Computed values

- orthorhombic TaLaO₄, +3% uniaxial strain along [100]: SevenNet-0+D3(BJ) (machine-learned potential) volume 13.9 Å³ per atom [measured: unstrained TaLaO4 (Cmc21): volume 13.63 Å³/atom (diffraction)]
- PdRh (I4₁/amd), +3% uniaxial strain along [001]: TM volume 14.3 Å³ per atom
- Al₃GaN₂P₂ (P3m1), -0.75% biaxial strain in the (11-20) plane: MACE-MPA-0 (machine-learned potential) volume 15.4 Å³ per atom
- cubic perovskite SnCaO₃: r²SCAN volume 13.0 Å³ per atom [measured: volume 10.97 Å³/atom (diffraction)]
- Cd₃PdPt₂LaCa₂ (Amm2): HSE volume 23.1 Å³ per atom
- CaGeTe₂ (Imma): PET-OMAD-S (machine-learned potential) volume 28.7 Å³ per atom
- Se (R3̄m), at 4 GPa: r²SCAN+D3(BJ) volume 23.3 Å³ per atom [measured: Se (P21/c) at ambient pressure: volume 30.13 Å³/atom (diffraction)]
- TiPt2Al4 (R-3m), +1.5% biaxial strain in the (11-20) plane: GGA-PBEsol volume 15.9 Å³ per atom
- C₄H₁₂I₄N₂ (P1̄), at 9 GPa: rVV10 volume 10.8 Å³ per atom [measured: C4H12I4N2 (P-1) at ambient pressure: volume 14.31 Å³/atom (85 K, diffraction)]
- Nb₃Ru (P2₁/m): r²SCAN volume 16.8 Å³ per atom
- Ga3Al2PSb4 (R3m): r²SCAN volume 27.4 Å³ per atom
- Li2TeS4 (I-42m): r²SCAN+rVV10 (remark: doubtful: two programs disagree under rev-vdW-DF2) volume 23.9 Å³ per atom
- Hf2W7 (P-3m1): GGA-PBEsol volume 16.5 Å³ per atom
- Hf3Co2Ni2Si5 (Pmm2): r²SCAN volume 15.2 Å³ per atom
- Sc₃LaAs₄Se₄ (Pm), +2.25% biaxial strain in the (010) plane: GGA-PBEsol volume 21.1 Å³ per atom
- ordered In₀.₅Ga₀.₅As (R3̄m): r²SCAN volume 20.9 Å³ per atom